First-principles data

crystal & symmetry & system & functional & remark & cell volume per atom [Å3/atom] & experimental value \\
\hline
C$_{18}$H$_{12}$N$_2$S$_2$ & P$\bar{1}$ & at 2 gigapascals & HSE06+D3(BJ) & - & 9.4 & - \\
skippenite (Bi$_2$Se$_2$Te) & R$\bar{3}$m & +3.6% uniaxial strain parallel to [0001] & HSE06+D3 & - & 31.8 & unstrained Bi2Se2Te (R-3m): volume = 29.43 Å³/atom (diffraction) \\
Bi$_2$InLaO$_6$ & R3 & - & PBEsol & - & 15.6 & - \\
AlCa$_5$Pb$_4$ & P4/mmm & at 1 gigapascals & PET-MAD-S 1.6 (machine-learned potential) & doubtful: it relaxed to a cell whose proportions differ from the given one's by over 8% & 28.2 & - \\
sphalerite (SZn) & - & - & HISS & - & 19.6 & volume = 19.78 Å³/atom (diffraction) \\
CoCu$_4$Zr & F$\bar{4}$3m & - & MACE-MPA-0 (machine-learned potential) & - & 13.3 & - \\
Ba3SiSe & Imma & - & PBEsol & - & 41.6 & - \\
Hg$_2$Mg$_3$STe$_4$ & R3m & +1% uniaxial strain parallel to [1$\bar{1}$00] & r2SCAN & - & 32.3 & - \\
TiC & P63/mmc & at 8 GPa & rMS-RPBEl & - & 10.5 & TiC (Fm-3m) at ambient pressure: volume = 10.13 Å³/atom (diffraction) \\
AlAsS$_2$ & P2/c & at 6 gigapascals & PET-OMAD-S (machine-learned potential) & - & 17.8 & - \\
CsRbNaYCl6 & F-43m & -2.4% biaxial strain in the (001) plane & LDA & - & 26.3 & - \\
InMgNiPt & F$\bar{4}$3m & -1% uniaxial strain parallel to [111] & PBEsol & - & 15.3 & - \\
Al$_6$Ga$_2$Ru & P$\bar{6}$2m & - & HSE06 & - & 16.0 & - \\
CdMgO$_6$Zn$_4$ & P3 & - & HSE06 & - & 12.6 & - \\
PdTaTe$_4$ & Cm & - & rev-vdW-DF2 & - & 26.1 & - \\
GaAl3SbPAs2 & Amm2 & - & PET-MAD-S 1.6+D3(BJ) (machine-learned potential) & - & 23.4 & - \\
BiFO & P3m1 & - & rev-vdW-DF2 & - & 17.0 & BiFO (P4/nmm): volume = 14.57 Å³/atom (diffraction) \\
BaCrS$_2$ & P4/nmm & ε$_{biax}$ = -3% in the (001) plane & MACE-MPA-0 (machine-learned potential) & - & 23.6 & - \\
Cs2LiInCl6 & Fm-3m & - & PET-OMAD-S (machine-learned potential) & - & 26.7 & Cs2LiInCl6 (R-3m): volume = 28.02 Å³/atom (diffraction) \\
AgCo$_7$Ta$_4$ & R$\bar{3}$m & - & MACE-MPA-0 (machine-learned potential) & - & 13.4 & - \\
CCrFe$_2$Sn & P4/mmm & ε$_{biax}$ = -1% in the (001) plane & MACE-MPA-0 (machine-learned potential) & - & 11.8 & - \\
ScZr$_8$ & P6/mmm & - & PBEsol & - & 22.2 & - \\
KGdRu2O6 & P4/mmm & - & SevenNet-l3i5 (machine-learned potential) & - & 12.4 & - \\
Nb$_2$S$_5$ & C2/m & - & MACE-MPA-0 (machine-learned potential) & - & 24.4 & - \\